Computed values

formula  symmetry  case  theory  remark  result  expt.
B4 magnesium monoxide  -  -  GGA-PBEsol  -  κ$_{l}$,avg (300 K) 96.50 W/m·K; phonon thermal conductivity κ$_{ph}$ in the plane normal to c at 300 K 88.12 W/m·K; κ$_{L}$ along the c axis at 300 K 113.2 W/m·K; κ$_{l}$,avg (300 K, no isotope scattering) 106.1 W/m·K  MgO (Fm-3m): thermal conductivity = 60 W/(m K) (295 K), thermal conductivity = 37.7 W/(m K) (298 K), thermal conductivity = 42 W/(m K) (ceramic, 293 K, commercial material)
B3N2P  Imm2  -0.5% biaxial strain in the (100) plane  PET-MAD-S 1.6 (machine-learned potential)  -  κ$_{l}$,avg (300 K) 136.7 W/m·K; κ$_{l}$,avg (300 K, no isotope scattering) 151.3 W/m·K  -
ordered Sr$_{0.5}$Ca$_{0.5}$F$_{2}$  P4/nmm  2 + 2 superlattice  r²SCAN  -  κ$_{l}$,avg (300 K) 5.205 W/m·K; phonon thermal conductivity κ$_{ph}$ in the plane normal to c at 300 K 5.728 W/m·K; κ$_{L}$ along the c axis at 300 K 4.158 W/m·K; κ$_{l}$,avg (300 K, no isotope scattering) 5.214 W/m·K  Sr0.5Ca0.5F2 (alloy, Fm-3m): thermal conductivity = 3.38 W/(m K) (295 K)
zinc-blende MgSe  F-43m  -2.25% biaxial strain in the (110) plane  r²SCAN  doubtful  κ$_{l}$,avg (300 K) 26.20 W/m·K; κ$_{l}$,avg (300 K, no isotope scattering) 28.76 W/m·K  -